Simulation summary

With LDA (VWN), we obtain for Pt$_{2}$NiCu intermetallic (space group No. 187) a calculated E$_{g}$ of 0.00 eV. With LDA, we obtain for S (space group No. 12) (remark: doubtful) an average Fermi velocity of 5.781 10⁵ m/s. Calculations on α-NiMoO$_{4}$ with PBE+U yield a mean atomic volume of 12.6 Å³/atom. With PBE, we obtain for InGaSTe (space group Pm) a minimum first-shell coordination distance d$_{min}$ of Ga of 2.386 angstrom and a longest center-to-vertex distance in the Ga coordination polyhedron of 2.693 angstrom. With PET-OMat-S (machine-learned potential), we obtain for lead bismuth tantalum sulfide (Pb$_{2}$BiTaS$_{6}$) (space group No. 12) a lowest optical phonon frequency at Γ (imaginary shown as negative) of -75.03 cm⁻¹. Calculations on ordered MoS$_{0.5}$Se$_{0.5}$Te (space group No. 156) (biaxial ε$_{∥}$ = +2%, (0001) plane) with LDA yield a mean atomic volume of 21.3 Å³/atom. Calculations on Li$_{3}$La intermetallic (space group No. 225) with PBE yield a mean atomic volume of 26.0 Å³/atom. Calculations on L10 PtPd (space group No. 123) (biaxial ε$_{∥}$ = -1%, (001) plane) with rVV10 yield a lowest optical phonon frequency at Γ (imaginary shown as negative) of 132.2 cm⁻¹. Calculations on SiO2 (space group P6222) with LDA yield a CBM effective mass of 0.67 m_0. As measured, SiO2 (amorphous) has an electron mass of 0.5 m_e (film, tunnelling effective mass, thermally grown thin oxide, Fowler-Nordheim tunnelling). Calculations on orthorhombic BaTiO$_{3}$ with SevenNet-l3i5 (machine-learned potential) yield a mean atomic volume of 13.6 Å³/atom. Experiment gives it a volume of 12.87 Å³/atom (diffraction). With PBE, we obtain for Li2GaBC2 (space group P-6m2) an average DOS within approximately ±0.2 eV of the Fermi level of 0.107 states/eV per atom. Calculations on Sr2TiRuO6 (space group P4/mmm) (-2.4% biaxial strain in the (100) plane) with r2SCAN yield an average DOS within approximately ±0.2 eV of the Fermi level of 0.154 states/eV per atom, a DOS spin polarization near E$_{F}$ of -75.58 %, a largest atomic spin magnetic moment of 1.418 Bohr magnetons, an elastic strain energy of 20.02 meV/atom and an average in-plane stress (tensile positive) of -11.36 GPa. With PBE, we obtain for a free-standing 2D crystal of Zr$_{3}$S$_{5}$Te a ΔE$_{f}$ of -1.46 eV per atom. Calculations on orthorhombic FeSe (space group No. 67) (biaxial ε$_{∥}$ = -0.75%, (001) plane) with HSE06 yield a largest atomic spin magnetic moment of 3.158 Bohr magnetons. With PBEsol, we obtain for CoPd intermetallic (space group No. 187) a mean atomic volume of 12.7 Å³/atom. With r2SCAN, we obtain for ordered In$_{0.4}$Ga$_{0.4}$Al$_{0.2}$P (space group No. 160) (biaxial ε$_{∥}$ = -3.6%, (0001) plane) a CBM effective mass of 0.35 m_0. With PBE, we obtain for ordered Ta$_{0.5}$Nb$_{0.5}$As$_{0.5}$P$_{0.5}$ (space group No. 7) (biaxial ε$_{∥}$ = -0.8%, (010) plane) an a-axis length of 4.777 angstrom, a unit-cell edge length b of 4.840 angstrom, a c of 6.215 angstrom, a mass density of 9.509 g cm⁻³, an average nearest-neighbor distance of 2.549 angstrom and a minimum first-shell coordination distance d$_{min}$ of Ta of 2.545 angstrom. With rev-vdW-DF2, we obtain for Ge$_{2}$SiC (space group No. 187) (at 6 gigapascals) a mass density of 5.047 g cm⁻³, an average nearest-neighbor distance of 2.259 angstrom, a minimum first-shell coordination distance d$_{min}$ of Si of 2.300 angstrom, a longest center-to-vertex distance in the Si coordination polyhedron of 2.300 angstrom and a ΔV/V$_{0}$ of -31.02 %. With WC, we obtain for Ga$_{5}$AlP$_{4}$As$_{2}$ (space group No. 156) ([11-20] axis strained uniaxially by +0.8%) a hole effective mass (harmonic mean over directions) of 0.163 m_0. With r²SCAN+D3(BJ), we obtain for tantalum tungsten tin sulfide (TaWSn$_{2}$S$_{8}$) (space group No. 25) a calculated E$_{g}$ of 0.00 eV. Calculations on Os (space group P63/mmc) with PBE yield an average DOS within approximately ±0.2 eV of the Fermi level of 0.575 states/eV per atom and an average Fermi velocity of 7.963 10⁵ m/s. Calculations on ordered Sn$_{0.5}$Ge$_{0.25}$Si$_{0.25}$O$_{2}$ (space group No. 10) (biaxial ε$_{∥}$ = +1.5%, (001) plane) with rigid-ion Morse (force field) yield an elastic strain energy of 5.677 meV/atom and an average in-plane stress (tensile positive) of 5.756 GPa. Calculations on wurtzite InP with MACE-MPA-0 (machine-learned potential) yield a mean atomic volume of 26.7 Å³/atom. Experimentally, InP (F-43m) has a volume of 25.41 Å³/atom (diffraction). Calculations on RuAl2 (space group I4/mmm) (at 8 GPa) with PBEsol yield a lowest optical phonon frequency at Γ (imaginary shown as negative) of 281.0 cm⁻¹.